Computed values

With PBEsol, we obtain for tetragonal barium aluminum sulfide (I422) (remark: doubtful) a harmonic average of the effective mass of holes over crystal directions of 1.755 mₑ. Calculations on Pb3Ge5 (R3m) (on the lattice of Sn3Ge5) with rSCAN yield a density of electronic states g(E) within roughly 0.2 eV on either side of the Fermi level of 0.190 states/eV per atom. Calculations on tetragonal CoNiHg2 (P4/mmm) with LDA (remark: not the ground state; doubtful: it relaxed to a cell whose proportions differ from the given one's by over 8%) yield an E_f of 0.25 eV per atom. With HISS, we obtain for orthorhombic Zr5Te (Cmmm) (at 8 GPa) a volume of 21.1 Å^3/atom. With r2SCAN, we obtain for ScGeS (P4/nmm) a bulk elastic modulus of 93 GPa. Calculations on NbAu2 (P6/mmm) (at 12 GPa) with LAK yield a volume of 17.0 Å^3/atom. When NbAu2 (P6/mmm) at ambient pressure is measured, the volume is 16.89 Å³/atom (diffraction). With r2SCAN, we obtain for In3AlAs4 (P-43m) a D_calc of 5.173 g cm⁻³, a mean nearest-neighbour distance of 2.540 angstrom, a lattice parameter a of 5.995 angstrom and an avg. NN distance at the As site (4 neighbors) of 2.597 angstrom. With HSE06, we obtain for CdO2 (Pa-3) (on the lattice of MgO2) a calculated bandgap energy of 3.87 eV. With PBEsol, we obtain for RbO2Cl (Cmcm) (-0.5% biaxial strain in the (001) plane) an average high-frequency dielectric constant of 2.606 and an orientationally averaged refractive index in the long-wavelength limit of 1.614. With PBEsol, we obtain for monoclinic Y10PN (P2/m) (under biaxial strain of +3% in the (001) plane, other dimensions fixed) a calculated bandgap energy of 0.00 eV. With r2SCAN, we obtain for monoclinic aluminum orthotantalate (P2/c) a lowest zone-centre optic mode frequency (negative when imaginary) of 122.4 1/cm, a Tr(κL)/3 at 300 K of 11.67 W m-1 K-1 and an average κL at 300 K (isotopically pure) of 11.68 W m-1 K-1. When AlTaO4 (C2/m) is measured, the thermal conductivity is 3.9 W/(m K) (polycrystal, 94.5% dense, 298 K, laser flash with DSC heat capacity). Calculations on orthorhombic YLu3Zr2P6 (Amm2) with PBEsol (remark: doubtful: it relaxed to a cell whose proportions differ from the given one's by over 8%) yield a vL (polycrystal) of 5.541 km s⁻¹, a shear sound speed (polycrystalline) of 3.316 km s⁻¹ and a Debye temperature ΘD from the average sound velocity of 405.5 K.